orthorhombic YMnO3 (Pnma): theory against experiment

Highest zone-center phonon (calculated without LO-TO splitting). Calculations give 650 cm⁻¹ with r2SCAN meta-GGA and 626 cm⁻¹ with r²SCAN+U. In the lab it is 617.3 cm⁻¹ (powder, polarized micro-Raman at room temperature).

Curie-Weiss temperature. Calculations give 162 K with r²SCAN+U. Experiment gives -4 K (orthorhombic perovskite, powder, fit above 100 K, Curie-Weiss fit) and -67 K (orthorhombic, magnetic susceptibility).